Computed values

Within HSE06, hexagonal CrTe (remark: not the ground state) is found to have a theoretical band gap of 0.00 eV. As measured, it has a band gap of 0 eV (B8_1 (NiAs type), metallic, no gap). Within r²SCAN, Pb3Si3C4Ge2 (space group P3m1) (at the lattice parameters of Sn3Si3C4Ge2) is found to have a theoretical band gap of 0.00 eV. face-centered cubic Au was studied in PBEsol+SOC, where its theoretical band gap equals 0.00 eV. Measurements on it find a band gap of 0 eV (a metal, no gap). Within GW (G₀W₀@PBE), cubic BaTiO3 (space group Pm-3m) (started as Pmmm) is found to have a theoretical band gap of 3.06 eV. In the lab, it shows a band gap of 3.41 eV (thermal gap from high-temperature equilibrium conductivity (above 600 C), conductivity minimum vs PO2). Within PBE0@PBE, A-type Y2O3 (space group P-3m1) ((11-20) biaxial strain, ε = +2%) is found to have a theoretical band gap of 6.69 eV. Experimentally, unstrained Y2O3 (cubic, Ia-3) has a band gap of 5.6 eV. Within r²SCAN, SnPdCuAg (space group Pm) ((100) biaxial strain, ε = +1.2%) is found to have a theoretical band gap of 0.00 eV. Sn4ZnS5 (space group I4/mmm) was studied in MS2 (remark: doubtful: the gap is so narrow that the bands may be crossed or inverted), where its theoretical band gap equals 0.05 eV. TaScBa2O6 (space group Pmm2) was studied in PBEsol, where its theoretical band gap equals 1.16 eV. As measured, TaScBa2O6 (Fm-3m) has a band gap of 4.66 eV (powder, diffuse reflectance). Within PBE, orthorhombic BeSiN2 (space group Pna21) (at 2.5 gigapascals) is found to have a theoretical band gap of 5.13 eV. Within BLYP, GeO2 (space group I-4m2) ((100) biaxial strain, ε = -1%) is found to have a theoretical band gap of 3.39 eV. Experimentally, unstrained GeO2 (rutile, P42/mnm) has a band gap of 4.68 eV. Within HSE06, β-VLi3O4 is found to have a theoretical band gap of 5.59 eV. As measured, it has an optical gap of 3.87 eV (single crystal, UV-visible transmission edge). Ti2SnCaO6 (space group P4mm) was studied in HSE06, where its theoretical band gap equals 2.14 eV.